DFT results

When orthorhombic stannic oxide (SnO2) (Ibam) (pressurized to 6 GPa) is calculated with PBEsol+D3(BJ), the atomic volume is 12.5 Å^3/atom. Experimentally, SnO2 (P42/mnm) at ambient pressure has a volume of 11.92 Å³/atom (diffraction).
When InAlPBi (P2221) is calculated with DFT-PBEsol, the atomic volume is 28.2 Å^3/atom.
We ran DFT-PBEsol on W2Nb (Cmmm) and found that its bulk resistivity at room temperature is 3.9 μΩ-cm.
We ran PET-OMAD-S (machine-learned potential) on InGa3As4 (Pmm2) (-1% biaxial strain in the (010) plane) and found that its wavenumber of the lowest-lying optical phonon at the Brillouin zone centre (negative if imaginary) is 47.77 cm^-1.
When Mg4CuAg (P4/mmm) is calculated with DFT-PBEsol, the near-Fermi-level density of states (DOS, window half-width ≈ 0.2 eV) is 0.279 states/eV per atom, the isotropically averaged Drude plasma energy is 7.333 eV, the intraband plasma frequency ωp (E ∥ ab) is 7.414 eV, the unscreened plasma frequency along c is 7.168 eV, the ⟨ρλ⟩ (orientational average) is 11.14 10⁻¹⁶ Ω m² and the ρλ figure of merit for basal-plane transport is 10.72 10⁻¹⁶ Ω m².
We ran DFT-PBEsol on orthorhombic Sn2Pb2HgTe5 (Imm2) (remark: without LO-TO splitting) and found that its highest optical phonon frequency at Γ is 118 cm^-1.
We ran DFT-PBEsol on trigonal ThNa2Sb2 (P-3m1) (remark: doubtful) and found that its directional harmonic mean hole mass ⟨1/mh*⟩⁻¹ is 0.360 m_e.
We ran WC on HfAg5 (P4/mmm) and found that its near-Fermi-level density of states (DOS, window half-width ≈ 0.2 eV) is 0.537 states/eV per atom.